{"compound": "C4HfTa3", "space_group": "Pmmm, orthorhombic", "method": "PET-OMat-S (machine-learned potential)", "remark": "without LO-TO splitting", "highest zone-center phonon frequency [cm⁻¹]": 662}
{"compound": "tetradymite-type Sb2SeTe2", "space_group": "R-3m", "system": "+1% biaxial strain in the (0001) plane", "method": "PBE+D3(BJ)", "remark": "without LO-TO splitting", "highest zone-center phonon frequency [cm⁻¹]": 176, "experiment": "unstrained Sb2SeTe2 (rhombohedral tetradymite-type, R-3m): highest zone-centre phonon 168 cm⁻¹ (300 K, polarised micro-Raman)"}
{"compound": "AlCuNiW", "space_group": "P4mm, tetragonal", "method": "PET-OMat-S (machine-learned potential)", "remark": "without LO-TO splitting", "highest zone-center phonon frequency [cm⁻¹]": 305}
{"compound": "ScHfSi", "space_group": "P63/mmc", "method": "WC", "remark": "without LO-TO splitting", "highest zone-center phonon frequency [cm⁻¹]": 340}
{"compound": "AsGa3P2", "space_group": "P3m1, trigonal", "system": "+2.25% uniaxial strain along [0001]", "method": "GFN1-xTB (tight binding)", "remark": "without LO-TO splitting", "highest zone-center phonon frequency [cm⁻¹]": 311}
{"compound": "AlCuNi", "space_group": "P3m1, trigonal", "method": "MACE-MPA-0 (machine-learned potential)", "remark": "without LO-TO splitting", "highest zone-center phonon frequency [cm⁻¹]": 310}
{"compound": "wurtzite CdTe", "space_group": "P63mc, hexagonal", "method": "DFT-PBEsol", "remark": "without LO-TO splitting", "highest zone-center phonon frequency [cm⁻¹]": 144, "experiment": "CdTe (F-43m): highest zone-centre phonon 141 cm⁻¹ (Raman scattering)"}
{"compound": "CSi9", "space_group": "I-4m2, tetragonal", "method": "SevenNet-l3i5 (machine-learned potential)", "remark": "without LO-TO splitting", "highest zone-center phonon frequency [cm⁻¹]": 625}
{"compound": "Ca2FeO6Ta", "space_group": "P4/mmm, tetragonal", "method": "PET-OMat-S (machine-learned potential)", "remark": "without LO-TO splitting", "highest zone-center phonon frequency [cm⁻¹]": 779}
{"compound": "Br4LiNa3", "space_group": "P-43m, cubic", "method": "PW91", "remark": "without LO-TO splitting", "highest zone-center phonon frequency [cm⁻¹]": 272}
{"compound": "TiSe2", "space_group": "P63/mmc", "method": "rVV10", "remark": "without LO-TO splitting", "highest zone-center phonon frequency [cm⁻¹]": 291}
{"compound": "Ca2N3V", "space_group": "C2/c, monoclinic", "method": "DFT-PBEsol", "remark": "without LO-TO splitting", "highest zone-center phonon frequency [cm⁻¹]": 933}
{"compound": "BiGeSb3Se7", "space_group": "P3m1, trigonal", "method": "rVV10", "remark": "without LO-TO splitting", "highest zone-center phonon frequency [cm⁻¹]": 191}
{"compound": "AlN", "method": "WC", "remark": "without LO-TO splitting", "highest zone-center phonon frequency [cm⁻¹]": 717, "experiment": "AlN (F-43m): highest zone-centre phonon 646 cm⁻¹ (film, infrared spectroscopic ellipsometry)"}
{"compound": "GeSi3", "space_group": "P3m1", "system": "+1.5% biaxial strain in the (0001) plane", "method": "Tersoff (force field)", "remark": "without LO-TO splitting", "highest zone-center phonon frequency [cm⁻¹]": 503, "experiment": "Si0.75Ge0.25 (diamond-type random alloy, Fd-3m): highest zone-centre phonon 502 cm⁻¹ (film, 300 K, Raman scattering)"}
{"compound": "ClMg2P", "space_group": "R3m, rhombohedral", "method": "DFT-PBE", "remark": "without LO-TO splitting", "highest zone-center phonon frequency [cm⁻¹]": 392}
{"compound": "WNbO4", "space_group": "P21/c", "method": "MACE-MPA-0 (machine-learned potential)", "remark": "doubtful: it relaxed to a cell whose proportions differ from the given one's by over 8%; without LO-TO splitting", "highest zone-center phonon frequency [cm⁻¹]": 556}
{"compound": "reidite (O4SiZr)", "system": "-2% biaxial strain in the (100) plane", "method": "DFT-PBEsol", "remark": "without LO-TO splitting", "highest zone-center phonon frequency [cm⁻¹]": 904, "experiment": "unstrained O4SiZr (I41/a): highest zone-centre phonon 887 cm⁻¹ (298 K, Raman)"}
{"compound": "AgF6TiTl2", "space_group": "Fm-3m, cubic", "method": "DFT-PBE", "remark": "without LO-TO splitting", "highest zone-center phonon frequency [cm⁻¹]": 477}
{"compound": "CO4Si", "space_group": "F-43m, cubic", "method": "DFT-r2SCAN", "remark": "without LO-TO splitting", "highest zone-center phonon frequency [cm⁻¹]": 1329}
{"compound": "S7SeZr4", "space_group": "R3m, rhombohedral", "method": "DFT-PBE", "remark": "without LO-TO splitting", "highest zone-center phonon frequency [cm⁻¹]": 315}
{"compound": "MgZn2O3", "space_group": "P3m1", "method": "DFT (LDA)", "remark": "without LO-TO splitting", "highest zone-center phonon frequency [cm⁻¹]": 605}
{"compound": "CdMgO3Zn", "space_group": "Imm2, orthorhombic", "system": "+3% uniaxial strain along [100]", "method": "DFT-PBE", "remark": "without LO-TO splitting", "highest zone-center phonon frequency [cm⁻¹]": 514}
{"compound": "OSe3Zn4", "space_group": "R3m, rhombohedral", "method": "DFT-PBEsol", "remark": "without LO-TO splitting", "highest zone-center phonon frequency [cm⁻¹]": 499}